Computed values

PBEsol gives RuSi$_{2}$ (Fm$\bar{3}$m, No. 225) a density of states within about 0.2 eV of the Fermi level of 0.731 states/eV per atom and a mean Fermi velocity of 5.774 10⁵ m/s.
PBE+D3(BJ) gives a sheet of Sb$_{2}$S$_{3}$ (antimony trisulfide) a hole mass (harmonic mean over directions) of 2.221 m_e.
LDA predicts that In$_{5}$N$_{6}$Sc (P31m, No. 157) (on the lattice of In5AlN6) has a calculated smallest direct gap of 0.826 eV.
PBE gives Al$_{2}$In$_{3}$N$_{6}$Sc (P31m, No. 157) (-2.4% uniaxial strain along [11-20], other dimensions held) (remark: without LO-TO splitting) a highest zone-center phonon of 684 cm⁻¹.
PBEsol gives ordered Hf$_{0.5}$Zr$_{0.5}$O$_{2}$ (Pc, No. 7) (+1.5% uniaxial strain along [001]) a calculated smallest direct gap of 3.820 eV.
optB86b-vdW gives In5AsSb4 (P4/mmm) (remark: doubtful) a density of states within about 0.2 eV of the Fermi level of 0.505 states/eV per atom.
PBE+D3(BJ) predicts that defect stannite zinc thiogallate has an energy relative to the I-4 structure of 5.62 meV/atom.
r2SCAN predicts that cubic perovskite potassium niobate (+2.4% uniaxial strain along [111], other dimensions held) has a calculated smallest direct gap of 2.508 eV.
MACE-MPA-0 (machine-learned potential) predicts that CoCuGeSi (Pm, No. 6) (+0.8% uniaxial strain along [010]) has an energy relative to the unstrained cell of 0.123 meV/atom and a uniaxial stress, positive in tension of 0.383 GPa.
PBE+D3(BJ) predicts that rocksalt potassium fluoride (+3.6% biaxial strain in the (111) plane) has an energy relative to the unstrained cell of 6.547 meV/atom and a mean in-plane stress, positive in tension of 1.641 GPa.
PET-OMat-S (machine-learned potential) gives ordered Hf$_{0.5}$Zr$_{0.5}$Si$_{2}$ (F222, No. 22) a bulk modulus of 124 GPa.
LDA gives NaLiSc2Se4 (P4/mmm) (remark: doubtful: it includes the strain energy of another functional's geometry) a formation energy of -1.45 eV per atom.
PBE predicts that Hf2Zr2NbN5 (I4/mmm) (at 10 GPa) has a density of states within about 0.2 eV of the Fermi level of 0.299 states/eV per atom.
PBEsol predicts that Ag$_{3}$Ni (Pm$\bar{3}$m, No. 221) (remark: doubtful) has a density of states within about 0.2 eV of the Fermi level of 0.512 states/eV per atom.
LDA gives NaIO2Cl2 (Cmcm) (remark: doubtful: it includes the strain energy of another functional's geometry) a formation energy of -1.06 eV per atom.
PBEsol predicts that ordered Al$_{0.25}$Ga$_{0.75}$Bi (P$\bar{4}$3m, No. 215) (on the lattice of AlGa3Sb4) has a calculated band gap of 0.00 eV.
LDA predicts that ClINi (R3m, No. 160) (at 1 GPa) has a magnetic moment of 0.56 μB per atom.
PBE predicts that Ba$_{2}$Co$_{4}$Ge$_{5}$ (Cmcm, No. 63) has a magnetic moment of 0.00 μB per atom.
r2SCAN gives rocksalt lithium chloride (Fm$\bar{3}$m, No. 225) (-1% uniaxial strain along [111]) (remark: doubtful; without LO-TO splitting) a highest zone-center phonon of 214 cm⁻¹. Experimentally, LiCl (Fm-3m) has a highest zone-centre phonon of 201 cm⁻¹ (film, far-infrared transmission).
PBE0@PBE predicts that O$_{5}$SbTa (Cmcm, No. 63) has a calculated band gap of 4.58 eV.
GLLB-SC gives AsF$_{5}$ (arsenic pentafluoride) (I4/m, No. 87) (+1% biaxial strain in the (001) plane) a calculated smallest direct gap of 6.642 eV.
PBE predicts that Al$_{4}$CoNi$_{3}$ (R3, No. 146) has a density of 5.759 g/cm³, a mean distance to the nearest neighbour of 2.411 Å, a lattice constant a of 6.542 Å, a lattice constant c of 8.004 Å and a mean distance from the Al site to its 13 nearest neighbours of 2.655 Å.
GW (G₀W₀@PBE) gives InGaAl2N4 (I-4) a calculated band gap of 3.48 eV.
r2SCAN gives Mg$_{2}$Pt (P6$_{2}$22, No. 180) a lattice constant a of 5.432 Å, a lattice constant c of 13.16 Å, a density of 7.219 g/cm³, a mean distance to the nearest neighbour of 2.720 Å, a shortest distance from Mg to its first shell of neighbours of 2.682 Å and a longest distance from Mg to its first shell of neighbours of 3.535 Å.